trigonal AuAg2In (P-3m1); PBEsol+D3(BJ); density of states within about 0.2 eV of the Fermi level: 0.290 states/eV per atom; mean Fermi velocity: 10.20 10⁵ m/s
hexagonal strontium digermanide (SrGe2) (P6/mmm); RPBE; volume: 27.7 Å³/atom; vs measured: SrGe2 (P-3m1): volume = 25.11 Å³/atom (diffraction)